Calculated properties

Pd₄CuAgSn₂ (P4/nmm) by r²SCAN => theoretical band gap 0.00 eV
Mg₂TiO₄ (Imma), 8 GPa by HSE12 => theoretical band gap 5.72 eV
Sn5Pb4Si3 (P3m1), at 0.5 GPa by r²SCAN => theoretical band gap 0.00 eV
Mn₃Sn (Fm-3m) by AM05 (remark: not the ground state) => theoretical band gap 0.00 eV; vs observed: Mn3Sn (P63/mmc): band gap 0 eV (a metal, no gap)
SnGa₄S₇ (Pc), (001) biaxial strain, ε = +2% by HSE => theoretical band gap 3.04 eV; vs observed: unstrained SnGa4S7 (Pc): band gap 3.1 eV
ZrMoGaC (P3m1) by HSE => theoretical band gap 0.00 eV
YNbSe₄ (C2/c) by HSE => theoretical band gap 0.36 eV
Sn₃SeTe₂ (P-3m1), at the lattice parameters of Ge₃SeTe₂ by r²SCAN => theoretical band gap 0.00 eV
Mn₂CuGa (F-43m) by GGA-PBEsol => theoretical band gap 0.00 eV
PdPt₄ (C2/m), 8 GPa by OFR2 => theoretical band gap 0.00 eV
LaAgSeSO8 (P3m1), -1.2% biaxial strain in the (0001) plane by GGA-PBEsol => theoretical band gap 2.45 eV
ThCu₂Sb₂ (P-3m1), (0001) biaxial strain, ε = +0.75% by HSE => theoretical band gap 0.00 eV
WB₂ (R-3m) by HSE => theoretical band gap 0.00 eV; vs observed: WB2 (P63/mmc): band gap 0 eV (metallic, no gap)
Cu₂AuGaSe₄ (I-42m), (100) biaxial strain, ε = +2% by PBEsol+DMFT => theoretical band gap 0.00 eV
wurtz-stannite MgCu₂SiS₄, (100) biaxial strain, ε = +0.75% by GGA-PBEsol => theoretical band gap 1.71 eV; vs observed: unstrained MgCu2SiS4 (orthorhombic, Pmn21): band gap 3.2 eV
Bi₃NbO₇ (C222₁), (010) biaxial strain, ε = +0.8% by evGW0@r2SCAN => theoretical band gap 3.04 eV
SnIBr₂ (C2/m) by evGW0@r2SCAN => theoretical band gap 4.49 eV
W₂MoSiC₄ (P3m1), P3m1 ordered phase, 20% dissimilar pairs by GGA-PBEsol => theoretical band gap 0.00 eV
Mo₄SeTe₇ (Pm) by GW (G₀W₀@PBE) => theoretical band gap 1.00 eV
Ba4SbI5 (Immm), on the lattice of Ba4AsI5 by LDA => theoretical band gap 1.45 eV
BaSr₂Ca₃ (P4/mmm), (100) biaxial strain, ε = -2% by HSE => theoretical band gap 0.00 eV
Zr₈Fe₃Pt (C222), sheared by +3.6% between the [001] and [010] axes by LDA => theoretical band gap 0.00 eV
BaAu₄Bi₄ (I4/m), at the lattice parameters of CaAu₄Bi₄ by HSEsol => theoretical band gap 0.00 eV
TaTe2 (Fmm2) by LDA (VWN) => theoretical band gap 0.00 eV; vs observed: TaTe2 (C2/m): band gap 0 eV (metallic, no gap)
CrNi3 (P63/mmc) by GGA-PBEsol (remark: not the ground state) => theoretical band gap 0.00 eV
SbCl₅ (P2₁/c), 3 GPa by rVV10 => theoretical band gap 1.26 eV
CoGa₂SSe₃ (P1) by PBEsol+SOC (remark: not the ground state) => theoretical band gap 0.34 eV
C₁₈H₁₆S₂ (P2₁/c), 4.5 GPa by rVV10 => theoretical band gap 2.27 eV
Mo₃Cr₂C₂N₃ (I4mm) by HSE (remark: doubtful) => theoretical band gap 0.00 eV
Al4BP5 (R3m) by HSE => theoretical band gap 1.88 eV
Zr₂FeIn (P4/mmm) by PBEsol+SOC => theoretical band gap 0.00 eV
BaSrZr2O6 (R3m) by HISS => theoretical band gap 5.70 eV